## Ca3SiSe (Imma)
r2SCAN results
atomic volume: 30.9 Å³ per atom

## MgCdSSe (Pmm2, No. 25)
PET-OMat-S (machine-learned potential) results
atomic volume: 26.4 Å³ per atom

## NbSiC2 (P3m1, No. 156), (11-20)-plane biaxial strain: -1.2%
PBE results
atomic volume: 12.2 Å³ per atom

## PdF2-type MgF2
SevenNet-0 (machine-learned potential) results
atomic volume: 10.4 Å³ per atom
lab value: MgF2 (P42/mnm): volume 10.87 Å³/atom (diffraction)

## LiBiTi2O6 (R3, No. 146), (0001)-plane biaxial strain: +1%
r2SCAN results
atomic volume: 11.6 Å³ per atom

## wurtzite CdS (P63mc, No. 186)
AM05 results
atomic volume: 25.3 Å³ per atom
lab value: volume 25.12 Å³/atom (diffraction)

## KNaMn4O9 (C2/m, No. 12)
PBE+U results
atomic volume: 12.5 Å³ per atom

## Cu2MgSiS4 (P-3m1, No. 164)
MACE-MPA-0 (machine-learned potential) results
atomic volume: 19.7 Å³ per atom
lab value: Cu2MgSiS4 (Pmn21): volume 18.83 Å³/atom (293 K, diffraction)

## In3AlO6 (R3, No. 146)
PBE results
atomic volume: 12.2 Å³ per atom

## SnSiO4 (Cmmm), -1.6% biaxial strain in the (100) plane
rigid-ion Morse (force field) results
atomic volume: 9.9 Å³ per atom

## Zr5Al2C3 (R-3m)
SevenNet-l3i5 (machine-learned potential) results
atomic volume: 16.7 Å³ per atom

## Pb4Ti2Sb2O13 (Imm2), +1.5% biaxial strain in the (100) plane
PET-OMat-S (machine-learned potential) results
atomic volume: 14.3 Å³ per atom

## Si2GeSn (P3m1, No. 156), (0001)-plane biaxial strain: +3%
PBE results
atomic volume: 26.2 Å³ per atom

## WZ AlAs
LDA results
atomic volume: 22.4 Å³ per atom
lab value: AlAs (F-43m): volume 22.67 Å³/atom (diffraction)

## HfZr3O8 (P4/mmm, No. 123), under an applied pressure of 5 GPa
PBEsol results
atomic volume: 10.6 Å³ per atom

## SnO2 (C2, No. 5)
PBEsol results
atomic volume: 26.9 Å³ per atom
lab value: SnO2 (P42/mnm): volume 11.92 Å³/atom (diffraction)